DFT results

Crystal & Symmetry & System & Method & Remark & Calculated band gap E$_g$ [eV] & experimental value \\
\hline
Pb2SeS3 & Cmmm & - & hybrid DFT (HSE06) & - & 0.4 & - \\
ZrMn6GaSn5 & P-6m2 & on the lattice of ZrMn6GaPb5 & hybrid DFT (HSE06) & - & 0.0 & - \\
Fr$_2$AsOF$_5$ & I4mm & - & r2SCAN+D3(BJ) & - & 4.0 & - \\
Co$_3$AgAl$_4$ & P4/mmm & at 1.5 GPa & HSE12s & - & 0.0 & - \\
MnRe$_2$O$_8$ & P$\bar{3}$m1 & +0.5% biaxial strain in the (0001) plane & hybrid DFT (HSE06) & not the ground state & 3.5 & - \\
TeI$_4$ & I4$_1$/amd & - & PBE0@PBE & - & 3.1 & - \\
MnFe4Pt3 & Pm & +2% biaxial strain in the (001) plane & DFT (PBEsol) & - & 0.0 & - \\
Ba4Ta2O9 & P63/m & -2.4% uniaxial strain along [1-100] & hybrid DFT (HSE06) & - & 5.6 & - \\
ordered InP$_{0.25}$As$_{0.25}$Sb$_{0.5}$ & Aem2 & - & DFT (r2SCAN) & doubtful: the gap is so narrow that the bands may be crossed or inverted & 0.0 & - \\
AgAlSe2 & R3m & - & vdW-DF-cx & - & 0.0 & AgAlSe2 (I-42d): band gap = 2.55 eV \\
Pt2Mo-type VNi$_2$ & Immm & +3.6% biaxial strain in the (001) plane, other dimensions held & HISS & - & 0.0 & - \\
Sc$_4$BiSe$_3$ & Fmmm & - & hybrid DFT (HSE06) & - & 0.0 & - \\
Ti$_2$RuSi$_2$ & P4/mbm & -2.4% uniaxial strain along [100] & DFT (PBEsol) & - & 0.0 & - \\
ZrMn$_6$AlIn$_3$Sn$_2$ & P$\bar{6}$m2 & spins alternating (10-11) planes & DFT (r2SCAN) & - & 0.0 & - \\
ordered Hf$_{0.5}$Zr$_{0.5}$Mo$_2$O$_8$ & C2/m & +3% uniaxial strain along [100] & DD-r2SCANH & - & 5.4 & - \\
Sc3Pd2Al3Ga & P-6 & - & r2SCAN+SOC & - & 0.0 & - \\
β1-Cu$_3$Al & - & +1% uniaxial strain along [111], other dimensions held & hybrid DFT (HSE06) & - & 0.0 & - \\
HfZr$_2$S$_2$Te$_3$Se & Cm & Cm order with 38% unlike pairs & HSE06+D3(BJ) & doubtful & 0.2 & - \\
LaCrH$_6$ & R$\bar{3}$m & - & PBEsol+SOC & - & 1.1 & - \\
C$_6$Br$_6$ & P2$_1$/c & +0.75% biaxial strain in the (100) plane & HSE06+D3 & - & 3.6 & - \\
BaAgCuSe$_2$ & Cmme & - & HSE12+SOC & - & 2.2 & - \\
Ta3Nb2Rh & P4/mmm & - & MS-PBEl & - & 0.0 & - \\
C$_2$H$_5$O$_3$Re & P2$_1$/c & at 1.5 GPa & B1WC & - & 5.0 & - \\
GeS$_2$ & I$\bar{4}$2d & +2% biaxial strain in the (100) plane, other dimensions held & hybrid DFT (HSE06) & - & 3.8 & unstrained GeS2 (amorphous): optical gap = 3.07 eV (298 K, Tauc gap) \\
monoclinic AuCrS₂ & No. 13 & - & DFT (PBEsol) & not the ground state & 0.0 & - \\
ScGeBiTe4 & - & sheet, +0.5% biaxial strain in its plane & hybrid DFT (HSE06) & - & 1.2 & - \\
ordered Lu$_2$In$_{0.5}$Ga$_{0.5}$N & P$\bar{6}$m2 & - & hybrid DFT (HSE06) & - & 0.0 & - \\
LiBaAgHfS$_4$ & P$\bar{4}$2c & - & hybrid DFT (HSE06) & - & 2.8 & - \\
ordered GaAs$_{0.4}$Sb$_{0.6}$ & I$\bar{4}$m2 & +1.6% uniaxial strain along [110] & r2SCANh & - & 0.7 & - \\
BaRu$_2$SiP & I4mm & -1% uniaxial strain along [001] & hybrid DFT (HSE06) & - & 0.0 & - \\
Pd$_6$SbTe$_2$ & I4mm & at 7.5 GPa & hybrid DFT (HSE06) & - & 0.0 & - \\
YGaCl$_6$ & R$\bar{3}$ & - & DD-r2SCANH & - & 5.5 & - \\